Simulation summary

- RbTlS [R3m, #160], sodium substitutional on rubidium (Na_{Rb}), 1 in 12: hybrid DFT (HSE06) calculated widest DOS gap near the Fermi level EF 2.107 eV, calculated E_gap (HOMO-LUMO) 2.107 eV
- Na2Ti6O13 [P-1, #2], zirconium substitutional on titanium (Zr_{Ti}) (site 2 of 3), 1 in 12: DFT (r2SCAN) calculated widest DOS gap near the Fermi level EF 3.447 eV, calculated E_gap (HOMO-LUMO) 3.447 eV [expt.: undoped Na2Ti6O13 (C2/m): band gap 3.5 eV (powder)]
- ordered Hg0.5Zn0.5Se [P-4m2, #115], neutral mercury-on-selenium antisite (Hg_{Se}), 32-atom cell: hybrid DFT (HSE06) calculated widest DOS gap near the Fermi level EF 0.632 eV, calculated E_gap (HOMO-LUMO) 0.632 eV
- ScSi2TaO8 [I-4, #82], zirconium substitutional on scandium (Zr_{Sc}), 1 in 4: OFR2 calculated widest DOS gap near the Fermi level EF 3.414 eV, calculated E_gap (HOMO-LUMO) 0.000 eV
- cubic BaSnO3: DSH calculated widest DOS gap near the Fermi level EF 3.758 eV, calculated E_gap (HOMO-LUMO) 3.758 eV [expt.: band gap 3.1 eV (perovskite)]
- ordered GaTe0.125Se0.375S0.5 [P1, #1], phosphorus substitutional on selenium (P_{Se}) (site 2 of 3), 1 in 6: r²SCAN+D3(BJ) calculated widest DOS gap near the Fermi level EF 1.228 eV, calculated E_gap (HOMO-LUMO) 0.000 eV
- ordered InP0.875As0.125 [Amm2, #38], neutral indium vacancy defect (Vac_{In}) (site 2 of 6), 32-atom cell: DD-r²SCANH (remark: doubtful: the moment doesn't fit the electron count, so bands are partly filled on this k-mesh) calculated widest DOS gap near the Fermi level EF 0.724 eV, calculated E_gap (HOMO-LUMO) 0.000 eV, total magnetic moment per cell 0.750 μ_B, maximum atom-resolved spin moment 0.125 μ_B
- Mg2SiO4 [Cmc2_1, #36], niobium substitutional on silicon (Nb_{Si}), 1 in 6: r²SCAN0 calculated widest DOS gap near the Fermi level EF 4.018 eV, calculated E_gap (HOMO-LUMO) 4.018 eV, total magnetic moment per cell 1 μ_B, maximum atom-resolved spin moment 0.480 μ_B [expt.: undoped Mg2SiO4 (Pnma): optical gap 8.4 eV (optical absorption and reflectivity)]